[HSE06] ordered Zr0.5Ti0.5O2 (Cmmm), sheared by +1.5% between the [100] and [001] axes: computed lowest direct band-gap energy E_dir = 3.796 eV; vs observed: unstrained Zr0.5Ti0.5O2 (alloy, Pbcn): band gap 3.65 eV (diffuse reflectance at room temperature)
[PET-OMAD-S+D3(BJ) (machine-learned potential)] Al2In4B2Sb3As5 (Pm): lowest optical phonon frequency at Γ (imaginary shown as negative) = 37.91 1/cm
[PBEsol+D3(BJ)] BeLiAs (P4/nmm), +2.25% biaxial strain in (110), no Poisson relaxation: strain-induced change in total energy = 5.430 meV per atom, average in-plane stress (tensile positive) = 2.722 GPa
[SevenNet-0 (machine-learned potential)] Ruddlesden–Popper NiK2F4, sheared by +3% between the [100] and [001] axes: strain-induced change in total energy = 0.677 meV per atom, shear component of the stress tensor = 0.456 GPa
[PBE] ordered Hf0.6Zr0.4N (R-3m), uniaxial strain ε = +1.5% along [010]: average volume per atom = 12 Å^3/atom
[PBEsol+D3(BJ)] CdMgPI (P3m1) (remark: without LO-TO splitting): top zone-centre optical mode = 403 1/cm
[PBEsol] MgBNi3 (Pm-3m), lattice parameters set to MgCNi3 values: D(E) averaged from about 0.2 eV below to about 0.2 eV above EF = 0.744 states/eV per atom, maximum spin magnetic moment on a single atom = 0.000 μB
[PET-MAD-S 1.6 (machine-learned potential)] BiCd2AsS6 (P-31m), P-31m site ordering, fraction of unlike pairs = 33%: average volume per atom = 25 Å^3/atom
[PET-OMat-S (machine-learned potential)] IrCo3Si4 (R3): elastic tensor component C44 = 94.70 GPa, polycrystalline Poisson's ratio ν (Hill average) = 0.310, longitudinal wave velocity of the polycrystalline aggregate = 6.358 km s⁻¹, polycrystalline shear wave velocity = 3.334 km s⁻¹, θD from the mean sound velocity = 490.1 K
[PBE] ordered Zr0.25Ti0.75O2 (Cmmm), biaxially strained by -0.8% in the (010) plane: average volume per atom = 11 Å^3/atom
[PET-MAD-S 1.6 (machine-learned potential)] Al5InP3As3 (Cm): K0 = 70 GPa
[PBE] IrSi (P213): average volume per atom = 14 Å^3/atom; vs observed: IrSi (Pnma): volume 13.99 Å³/atom (diffraction)
[rSCAN] antiperovskite InCo3N (remark: doubtful: it includes the strain energy of another functional's geometry): ΔHf = 0.0 eV per atom
[PBEsol] VTa2C3 (I4/mmm), biaxially strained by -0.75% in the (001) plane: D(E) averaged from about 0.2 eV below to about 0.2 eV above EF = 0.381 states/eV per atom, strain-induced change in total energy = 3.109 meV per atom, average in-plane stress (tensile positive) = -6.614 GPa
[PBE+D3(BJ)] LiCaAlF6 (P-31c), -1% biaxial strain in the (0001) plane: computed lowest direct band-gap energy E_dir = 7.677 eV; vs observed: unstrained LiCaAlF6 (P-31c): optical gap 10.7 eV (optical absorption edge)
[LDA] NbVBa2O6 (P4/mmm) (remark: doubtful: it includes the strain energy of another functional's geometry): ΔHf = -3.2 eV per atom
[PBE] ordered W0.75Mo0.25O3 (P4/mmm) (remark: doubtful: the gap is so narrow that the bands may be inverted): average electron effective mass = 0.22 m0
[HSE06@PBE] InBiS2 (P3m1): computed electronic band gap = 1.6 eV
[PBEsol] InCu2 (P-3m1): ΔHf = 0.3 eV per atom; vs observed: InCu2 (η, P63/mmc): formation enthalpy -24 kJ/mol
[GFN1-xTB (tight binding)] AlB7As8 (Imm2) (remark: doubtful: it relaxed to a cell whose proportions differ from the given one's by over 8%): average volume per atom = 17 Å^3/atom
[MEAM (force field)] FeCo (P-6m2), uniaxial strain ε = +2% along [0001]: average volume per atom = 12 Å^3/atom; vs observed: unstrained FeCo (Pm-3m): volume 11.66 Å³/atom (diffraction)
[PBEsol] Ni4N (P-43m): crystallographic density Dx = 8.013 g cm⁻³, nearest-neighbor distance averaged over all atoms = 1.733 Å, lattice parameter a = 3.722 Å, average Ni-site bond length (first coordination sphere) = 1.733 Å
[SevenNet-0 (machine-learned potential)] Al2Ga4N5As (P3m1): K0 = 110 GPa
[SevenNet-l3i5 (machine-learned potential)] ZnCd3MgTe5 (Cm): average volume per atom = 35 Å^3/atom